{"formula": "AlB2-type titanium diboride", "case": "(0001)-plane biaxial strain: -1%", "xc": "DFT (PBEsol)", "remark": "without LO-TO splitting", "highest-frequency Γ mode without LO–TO splitting [cm^-1]": 943}
{"formula": "BaAu2S2", "sg": "I4/mmm", "xc": "PET-OMat-S (machine-learned potential)", "remark": "without LO-TO splitting", "highest-frequency Γ mode without LO–TO splitting [cm^-1]": 212}
{"formula": "rock-salt lithium iodide", "case": "at a pressure of 2 GPa", "xc": "DFT (PBEsol)", "remark": "without LO-TO splitting", "highest-frequency Γ mode without LO–TO splitting [cm^-1]": 204, "experiment": "LiI (Fm-3m): highest zone-centre phonon = 144 cm⁻¹ (film, far-infrared transmission)"}
{"formula": "AlRhRuTi", "sg": "P4mm, no. 99", "xc": "DFT (PBEsol)", "remark": "without LO-TO splitting", "highest-frequency Γ mode without LO–TO splitting [cm^-1]": 399}
{"formula": "MgGeO2", "sg": "R-3m", "xc": "SevenNet-l3i5 (machine-learned potential)", "remark": "without LO-TO splitting", "highest-frequency Γ mode without LO–TO splitting [cm^-1]": 506}
{"formula": "Cd2HgSSe2", "sg": "I-4m2, no. 119", "xc": "Stillinger-Weber (force field)", "remark": "without LO-TO splitting", "highest-frequency Γ mode without LO–TO splitting [cm^-1]": 367}
{"formula": "AlLi2Rh", "sg": "F-43m, no. 216", "xc": "DFT (PBEsol)", "remark": "without LO-TO splitting", "highest-frequency Γ mode without LO–TO splitting [cm^-1]": 453}
{"formula": "HfTaC", "sg": "R3m", "xc": "PET-OMAD-S (machine-learned potential)", "remark": "without LO-TO splitting", "highest-frequency Γ mode without LO–TO splitting [cm^-1]": 630}
{"formula": "BPSe4", "sg": "I-4, no. 82", "xc": "DFT (PBE)", "remark": "without LO-TO splitting", "highest-frequency Γ mode without LO–TO splitting [cm^-1]": 580}
{"formula": "2H-silicon carbide", "sg": "P6_3mc, no. 186", "xc": "DFT (PBEsol)", "remark": "without LO-TO splitting", "highest-frequency Γ mode without LO–TO splitting [cm^-1]": 826, "experiment": "SiC (3-layer polytype, F-43m): highest zone-centre phonon = 795 cm⁻¹ (Raman)"}
{"formula": "antifluorite lithium sulfide", "sg": "Fm-3m, no. 225", "case": "applied [110]–[001] shear of +1.5%", "xc": "PET-OMAD-S (machine-learned potential)", "remark": "without LO-TO splitting", "highest-frequency Γ mode without LO–TO splitting [cm^-1]": 382, "experiment": "unstrained Li2S (Fm-3m): highest zone-centre phonon = 373 cm⁻¹ (powder, Raman spectroscopy)"}
{"formula": "ScAlN2", "sg": "R-3m", "xc": "DFT (PBEsol)", "remark": "without LO-TO splitting", "highest-frequency Γ mode without LO–TO splitting [cm^-1]": 681}
{"formula": "NbTa3", "sg": "P4/mmm", "xc": "DFT (PBEsol)", "remark": "without LO-TO splitting", "highest-frequency Γ mode without LO–TO splitting [cm^-1]": 195}
{"formula": "rock-salt sodium fluoride", "case": "(001)-plane biaxial strain: -0.5%", "xc": "DFT (PBEsol)", "remark": "without LO-TO splitting", "highest-frequency Γ mode without LO–TO splitting [cm^-1]": 252, "experiment": "unstrained NaF (Fm-3m): highest zone-centre phonon = 250.5 cm⁻¹"}
{"formula": "calcium cyanamide (CaCN2)", "sg": "R-3m, no. 166", "xc": "DFT (PBEsol)", "remark": "without LO-TO splitting", "highest-frequency Γ mode without LO–TO splitting [cm^-1]": 2074, "experiment": "highest zone-centre phonon = 2031 cm⁻¹ (powder, IR absorption)"}
{"formula": "Al3As4B", "sg": "R3m, no. 160", "xc": "PET-OMAD-S (machine-learned potential)", "remark": "without LO-TO splitting", "highest-frequency Γ mode without LO–TO splitting [cm^-1]": 619}